| Crystal | Symmetry | Method | Remark | net spin moment [μB/atom] | measured |
|---|---|---|---|---|---|
| MnSc2Se4 | Cmmm | r²SCAN+rVV10 | the magnetic order is undecided | 0.00 | MnSc2Se4 (Fd-3m): saturation moment per atom = 0.6786 μB (single crystal, in a saturating field, 0.5 K, pulsed-field magnetization to 23 T) |